Computed values

Mg2HgN2 in C2/m
functional: r2SCAN meta-GGA
mean atomic volume: 14.9 Å³/atom

TiGeO4 in I-4m2
functional: mBEEF
mean atomic volume: 11.0 Å³/atom

MgTiN₂ in R-3m
functional: HSE06 hybrid DFT
mean atomic volume: 9.7 Å³/atom

In₅As₄Sb in R3m
functional: DFT (PBEsol)
mean atomic volume: 29.4 Å³/atom

BaPdBiO₆ in P312
functional: HSE06 hybrid DFT
mean atomic volume: 16.1 Å³/atom

NaYSeTe in R3m
functional: DFT-LDA
mean atomic volume: 26.7 Å³/atom

Ga₃AlN₃Sb in Cm
functional: PET-OMat-S (machine-learned potential)
mean atomic volume: 15.0 Å³/atom

InGa₂AlN₂As₂ in Cm
functional: r2SCAN meta-GGA
mean atomic volume: 17.1 Å³/atom

Ge₂Zn₃O₅ in Cm
functional: r²SCAN+rVV10
mean atomic volume: 13.0 Å³/atom

YFeB₂O₆ in R-3
functional: PET-OMat-S (machine-learned potential)
remark: not the ground state
mean atomic volume: 10.6 Å³/atom

IrCu₂Al₃ in Cmmm
functional: DFT (PBEsol)
mean atomic volume: 13.0 Å³/atom

strontium dialuminate in C2/c, -1% biaxial strain parallel to (001)
functional: SCAN+rVV10
mean atomic volume: 12.8 Å³/atom
experiment: unstrained SrAl4O7 (C2/c): volume = 13.03 Å³/atom (diffraction)

Sn₃Pb₃S₂Se₄ in C2, -1% biaxial strain parallel to (010)
functional: r²SCAN+SOC
mean atomic volume: 27.4 Å³/atom

Ga₆P₅As in Pmm2
functional: DFT (PBEsol)
mean atomic volume: 20.5 Å³/atom

ScAlN₂ in P4/mmm, 4.5 GPa
functional: DFT (PBEsol)
mean atomic volume: 9.8 Å³/atom

ZnIn₂SiN₄ in I-42m
functional: MACE-MPA-0+D3(BJ) (machine-learned potential)
mean atomic volume: 12.7 Å³/atom

TaW₄ in I4/m
functional: EAM (force field)
mean atomic volume: 16.2 Å³/atom

Zr₃NbPd₄Ga₄ in Cm
functional: DFT (PBEsol)
mean atomic volume: 16.3 Å³/atom

SrMg₅Bi₄ in P-3m1
functional: r2SCAN meta-GGA
mean atomic volume: 29.9 Å³/atom

Ti6SiAs in Pm-3
functional: DFT (PBEsol)
mean atomic volume: 15.1 Å³/atom

CdHgSe₂ in Cm, +0.75% biaxial strain parallel to (001)
functional: DFT (PBEsol)
mean atomic volume: 28.7 Å³/atom

BeHg3S4 in I-42m, -0.5% biaxial strain in the (001) plane
functional: PET-OMAD-S (machine-learned potential)
mean atomic volume: 21.7 Å³/atom

MgCdSi₂Sb₂As₂ in C2
functional: PET-OMAD-S (machine-learned potential)
mean atomic volume: 26.5 Å³/atom

ZnSc₄Zr in P4/mmm
functional: optB88-vdW
mean atomic volume: 22.0 Å³/atom